{"formula": "intermetallic RuCo₃Ni₂", "sg": "Amm2, #38", "xc": "r²SCAN", "energy of formation [eV/atom]": 0.07}
{"formula": "Bi₂Te₃ (bismuth telluride)", "sg": "P3̄m1, #164", "case": "-1% biaxial strain in the (0001) plane", "xc": "PET-OMAD-S+D3(BJ) (machine-learned potential)", "energy relative to the unstrained cell [meV/atom]": 1.274, "mean in-plane stress, positive in tension [GPa]": -0.612}
{"formula": "MoFeGa", "sg": "Imm2", "case": "spins parallel", "xc": "r²SCAN", "calculated band gap [eV]": 0.00}
{"formula": "Al₇P₂As₃Bi₂", "sg": "R3m, #160", "case": "+1.6% biaxial strain in the (0001) plane", "xc": "HSE", "calculated smallest direct gap [eV]": 0.386}
{"formula": "C₂N₂Se₂", "sg": "P2₁2₁2₁, #19", "xc": "rev-vdW-DF2", "volume [Å³/atom]": 20.3, "measured": "volume = 21.17 Å³/atom (125 K, diffraction)"}
{"formula": "Sb2Se2Te", "sg": "R-3m", "case": "+2% uniaxial strain along [0001]", "xc": "HSE06+D3", "volume [Å³/atom]": 29.1, "measured": "unstrained Sb2Se2Te (R3m): volume = 28.79 Å³/atom (diffraction)"}
{"formula": "Y2Pt6Al", "sg": "C2/m", "case": "-0.75% biaxial strain in the (001) plane", "xc": "r²SCAN", "lattice constant a [Å]": 9.528, "lattice constant b [Å]": 5.538, "lattice constant c [Å]": 6.285, "density [g/cm³]": 14.20, "mean distance to the nearest neighbour [Å]": 2.584, "shortest distance from Y to its first shell of neighbours [Å]": 2.948}
{"formula": "NbMoTe₄ (niobium molybdenum telluride)", "sg": "R3m, #160", "case": "at 1.5 GPa", "xc": "LAK", "density of states within about 0.2 eV of the Fermi level [states/eV per atom]": 0.462}
{"formula": "FeSb2O6", "sg": "P-31m", "case": "P-31m order with 33% unlike pairs", "xc": "GGA-PBEsol", "remark": "doubtful", "energy relative to the P-31m order with 67% unlike pairs [meV/atom]": -8.507}
{"formula": "intermetallic TaCo₂Al", "sg": "Fm3̄m, #225", "case": "-2% biaxial strain in the (110) plane", "xc": "PBEsol+DMFT", "largest lasting moment of a d shell in the paramagnet [μB]": 0.435, "largest instantaneous moment of a d shell [μB]": 1.436, "mass enhancement of the quasiparticles": 1.763}
{"formula": "intermetallic Nb₆CrOsRu₄", "sg": "Immm, #71", "xc": "r²SCAN", "energy of formation [eV/atom]": -0.22}
{"formula": "SnZn₂GeAs₄", "sg": "Ama2, #40", "xc": "PET-OMat-S (machine-learned potential)", "volume [Å³/atom]": 25.1}
{"formula": "Hf₄Ni₄BiSb₃ (hafnium nickel bismuth antimonide)", "sg": "Fmm2, #42", "xc": "rVV10", "density of states within about 0.4 eV of the Fermi level [states/eV per atom]": 0.635}
{"formula": "Mg₂PbZnS₄ (magnesium lead zinc sulfide)", "sg": "P3m1, #156", "xc": "MACE-MPA-0 (machine-learned potential)", "energy of formation [eV/atom]": -0.97}
{"formula": "Au2Pb", "sg": "Fd-3m", "case": "-1% biaxial strain in the (001) plane", "xc": "EAM (force field)", "energy relative to the unstrained cell [meV/atom]": 1.240, "mean in-plane stress, positive in tension [GPa]": -0.953}
{"formula": "Sr₂LuFeO₆ (strontium lutetium iron oxide)", "sg": "Fm3̄m, #225", "case": "+1% biaxial strain in the (001) plane", "xc": "TM", "remark": "not the ground state", "net moment [μB/atom]": 0.30}
{"formula": "CsTcF₆ (cesium technetium fluoride)", "sg": "R3̄m, #166", "case": "-1.5% biaxial strain in the (0001) plane", "xc": "r²SCAN", "volume [Å³/atom]": 17.7}
{"formula": "MnNi5", "sg": "Imm2", "xc": "HSE", "remark": "not the ground state", "calculated band gap [eV]": 0.00}
{"formula": "intermetallic La₂Cu₂PbSn", "sg": "P6̄m2, #187", "case": "-1.6% biaxial strain in the (0001) plane", "xc": "r²SCAN", "strain normal to the (0001) plane [%]": 1.742}
{"formula": "intermetallic La₅CoSn", "sg": "P4/mmm, #123", "case": "-3.6% biaxial strain in the (001) plane, other dimensions held", "xc": "MACE-MPA-0 (machine-learned potential)", "energy relative to the unstrained cell [meV/atom]": 26.57, "mean in-plane stress, positive in tension [GPa]": -4.559}
{"formula": "ordered Hf₀.₅Ti₂.₅Sn₂", "sg": "P4/m, #83", "case": "+1.5% biaxial strain in the (001) plane", "xc": "MACE-MPA-0 (machine-learned potential)", "volume [Å³/atom]": 19.8}
{"formula": "Mo₂VSe₂Te₄", "sg": "P3m1, #156", "xc": "rVV10", "density [g/cm³]": 6.630, "mean distance to the nearest neighbour [Å]": 2.693, "lattice constant a [Å]": 3.529, "lattice constant c [Å]": 21.16, "mean distance from the V site to its 6 nearest neighbours [Å]": 2.573}
{"formula": "RbMg2Zn2Bi3", "sg": "R-3m", "xc": "PET-MAD-S 1.6 (machine-learned potential)", "lowest optical phonon at the zone centre (negative if imaginary) [cm⁻¹]": 30.45}
{"formula": "BaMoSe4", "sg": "I41/a", "xc": "DD-r2SCANH", "calculated band gap [eV]": 1.40}
{"formula": "MgCdZn₄O₆ (magnesium cadmium zinc oxide)", "sg": "P3m1, #156", "xc": "r²SCAN", "volume [Å³/atom]": 12.5}
{"formula": "LiLuH₄ (lithium lutetium hydride)", "sg": "I4₁/a, #88", "xc": "r²SCAN", "energy of formation [eV/atom]": -0.56}
{"formula": "HfTaW₂Ge₂ (hafnium tantalum tungsten germanide)", "sg": "P4mm, #99", "xc": "LAK", "calculated band gap [eV]": 0.00}
{"formula": "intermetallic VTi₅Al₂", "sg": "R3̄m, #166", "xc": "BEEF-vdW", "net moment [μB/atom]": 0.40}
{"formula": "Mg4CuPdGe2", "sg": "P-6m2", "xc": "PET-OMat-S (machine-learned potential)", "lowest optical phonon at the zone centre (negative if imaginary) [cm⁻¹]": 58.11}
{"formula": "intermetallic Ti₄MoIr₃", "sg": "I4/mmm, #139", "xc": "PBEsol+SOC", "density of states within about 0.2 eV of the Fermi level [states/eV per atom]": 0.545}
{"formula": "ZrTlAl2", "sg": "P4/mmm", "xc": "HSE", "remark": "without LO-TO splitting", "top optical phonon [cm-1]": 273}
{"formula": "Eu₂BiSb₂ (europium bismuth antimonide)", "sg": "Immm, #71", "case": "-1% uniaxial strain along [010]", "xc": "r²SCAN", "net moment [μB/atom]": 2.74}